Calculated properties

At the SevenNet-l3i5 (machine-learned potential) level, MgPdO3 [P6322, hexagonal] (remark: without LO-TO splitting) shows a top optical phonon of 555 cm-1. According to r2SCAN+D4, Cd3Zn4Se7 [R3m] (-2% biaxial strain in the (0001) plane) has a calculated smallest direct gap of 1.161 eV. According to optB88-vdW, TiWP2 [P-3m1] has a volume of 15.0 Å³/atom. According to HSE06, ZrGa [P4/mmm] (remark: doubtful: it includes the strain energy of another functional's geometry) has an energy of formation of -0.59 eV/atom. At the r2SCAN+rVV10 level, BeMn4Se2Te3 [Cm, monoclinic] (lattice parameters set to BeCd4Se2Te3 values) shows a net moment of 2.00 μB/atom. According to HSE06, ScInN2 [P2/m, monoclinic] has a mean electron mass of 0.35 m_e. At the PET-OMAD-S (machine-learned potential) level, Y4CuIr3 [Im-3m, cubic] shows a transverse speed of sound in a polycrystal of 1.831 km/s and an elastic Debye temperature of 228.1 K. According to r²SCAN, KBr2 [C2/m, monoclinic] ((100) plane strained biaxially by +4.5%) has an energy relative to the unstrained cell of 5.584 meV/atom and a mean in-plane stress, positive in tension of 0.513 GPa. At the HSE06 level, CaIn2O4 (calcium indate) [Cmcm, orthorhombic] ((100) plane strained biaxially by +1%) shows a longest distance from Ca to its first shell of neighbours of 2.496 Å and a strain normal to the (100) plane of -0.529 %. At the r²SCAN level, SrLaIr2P2 [P-3m1, trigonal] (remark: without LO-TO splitting) shows a top optical phonon of 330 cm-1. According to r²SCAN, Ba2AgO4 [I4/mmm] has an energy of formation of -1.78 eV/atom. At the OFR2 level, Be5Zn [F-43m, cubic] shows an energy of formation of 0.06 eV/atom. According to PBEsol, InGa5Al2O12 [P1, triclinic] has a static permittivity of 14.6. At the r2SCAN+SOC level, La3NAs2 [Immm, orthorhombic] shows an energy of formation of -1.56 eV/atom. According to r2SCAN+D3(BJ), HfZr2Se6 [R-3, rhombohedral] has a volume of 25.4 Å³/atom. At the rVV10 level, CaAgSCl [R3m, rhombohedral] shows an energy of formation of -1.50 eV/atom. According to HSE06, PrMnSi [P4/nmm, tetragonal] (lattice parameters set to PrRhSi values) has a density of states within about 0.2 eV of the Fermi level of 0.447 states/eV per atom, a spin polarisation near the Fermi level of -42.63 % and a largest spin moment on one atom of 3.536 μB. In experiments on unstrained PrMnSi (Pmmn), the ordered moment is 2.86 μB (for Mn, 2 K, neutron powder diffraction). At the MACE-MPA-0 (machine-learned potential) level, MgYSn2 [P4/mmm] shows an elastic constant C44 of 27.84 GPa, a Poisson's ratio (Hill average) of 0.300, a longitudinal speed of sound in a polycrystal of 3.868 km/s, a transverse speed of sound in a polycrystal of 2.066 km/s and an elastic Debye temperature of 236.2 K. According to PET-MAD-S 1.6 (machine-learned potential), SrSc2In3 [P4/mmm] has a bulk modulus of 51 GPa. At the EAM (force field) level, Fe6Co2NiPd3 [C2/m, monoclinic] shows a transverse speed of sound in a polycrystal of 2.303 km/s and an elastic Debye temperature of 332.3 K. At the AM05 level, Bi2O2Se [I4/mmm] (+1.5% shear strain between [001] and [110]) (remark: without LO-TO splitting) shows a top optical phonon of 441 cm-1. According to PET-OMat-S (machine-learned potential), TiMoRu2 [Cmcm, orthorhombic] has a lowest optical phonon at the zone centre (negative if imaginary) of 108.2 cm⁻¹. According to r2SCAN+D3(BJ), 1T-TaS2 [P-3m1] has a lattice constant a of 3.363 Å, a lattice constant c of 5.926 Å, a density of 7.012 g/cm³, a mean distance to the nearest neighbour of 2.464 Å, a shortest distance from S to its first shell of neighbours of 2.464 Å and a longest distance from S to its first shell of neighbours of 2.464 Å. Experiment gives it a = 3.36, c = 5.9 Å (1T, 298 K, powder X-ray diffraction) and a density of 7.16 g/cm³ (1s, x-ray). According to rVV10, HfSn2S4Se2 [P-3m1] (remark: without LO-TO splitting) has a top optical phonon of 313 cm-1. At the MACE-MPA-0 (machine-learned potential) level, Fe6Al3VSi2 [Cmmm, orthorhombic] shows a bulk modulus of 205 GPa. At the r²SCAN level, CsVCl6 [F-43m, cubic] (remark: doubtful: two programs disagree under PBEsol) shows a volume of 32.7 Å³/atom. At the mBEEF level, InSnSb [P63mc, hexagonal] (remark: doubtful) shows a density of states within about 0.2 eV of the Fermi level of 0.407 states/eV per atom. At the r²SCAN level, InGaB2Sb4 [Amm2] shows an energy of formation of 0.27 eV/atom. At the r²SCAN level, AlAsO4 [Cmcm] shows an energy of formation of -2.14 eV/atom. Experimentally, AlAsO4 (P3121) has a formation enthalpy of -1431.1 kJ/mol, or -2.4721 eV/atom (298.15 K). At the PBEsol level, MoIn2SbO8 [Cmmm, orthorhombic] (remark: not the ground state) shows a volume of 12.2 Å³/atom. According to HSE06, Sr8CoIrAu2 [I4/mmm, tetragonal] has a net moment of 0.16 μB/atom. At the HSEsol level, Sb2GaN2As [P3m1] (remark: without LO-TO splitting) shows a top optical phonon of 557 cm-1.